Calculated properties

When F2LiN2Sc (space group P21/c) is calculated with PET-MAD-S 1.6 (machine-learned potential), the bulk modulus is 57 GPa. When SSnTe (space group P3m1) is calculated with LDA, the density of states within about 0.4 eV of the Fermi level is 0.424 states/eV per atom. When CCu2N2 (space group I4/mmm) is calculated with B3LYP, the theoretical smallest direct gap is 3.397 eV. We ran r²SCAN on 2H delafossite CuGaO2 (+1% isotropic strain within the (0001) plane) and found that its static permittivity is 9.9. When tetragonal Mg2O4Ti (-4.5% biaxial (001) strain at constant perpendicular cell length) is calculated with rigid-ion Morse (force field), the energy relative to the unstrained cell is 52.73 meV/atom and the mean in-plane stress, positive in tension is -19.02 GPa. We ran r²SCAN on CuGaO4Si (space group Cc) and found that its volume is 11.3 Å³/atom. When NbO6Pb2Sn (space group P4/mmm) is calculated with MACE-MPA-0 (machine-learned potential), the volume is 14.0 Å³/atom. We ran MACE-MPA-0 (machine-learned potential) on H4VZr (space group R-3m) and found that its lowest optical phonon at the zone centre (negative if imaginary) is 130.3 cm⁻¹. We ran rev-vdW-DF2 on ordered Sn0.4Ge0.6Te (space group C2/m) (+0.5% isotropic strain within the (001) plane) and found that its volume is 30.5 Å³/atom. When alpha-Cr2O3 is calculated with GGA-PBE, the lattice constant a is 4.944 Å, the lattice constant c is 13.81 Å, the density is 5.178 g/cm³, the mean distance to the nearest neighbour is 1.969 Å, the shortest distance from O to its first shell of neighbours is 1.969 Å and the longest distance from O to its first shell of neighbours is 2.026 Å. As measured, it has a = 4.954 Å (hexagonal) and a density of 5.22 g/cm³ (296 K, bulk). When GeO2 (space group C2221) is calculated with GGA-PBE, the volume is 16.8 Å³/atom. When GeO2 (P42/mnm) is measured, the volume is 9.23 Å³/atom (diffraction). We ran PET-OMat-S (machine-learned potential) on Bi3In5 (space group I4/mcm) (at a pressure of 1 GPa) and found that its volume is 29.2 Å³/atom. When BIn3P4 (space group P-43m) (at a pressure of 0.5 GPa) is calculated with GLLB-SC, the hole mass (harmonic mean over directions) is 0.503 m_e. When IrPtSi2 (space group Pmc21) (sheared by +3.6% between the [010] and [100] axes) is calculated with GGA-PBEsol, the density of states within about 0.2 eV of the Fermi level is 0.148 states/eV per atom, the energy relative to the unstrained cell is 6.608 meV/atom and the shear stress is 4.050 GPa. We ran HSE06@PBE on GeSi10Sn (space group Cm) (-2% isotropic strain within the (100) plane) and found that its theoretical band gap is 0.93 eV. We ran GGA-PBEsol on BiNaO6Sn2 (space group P4/mmm) (remark: without LO-TO splitting) and found that its top optical phonon is 758 cm-1.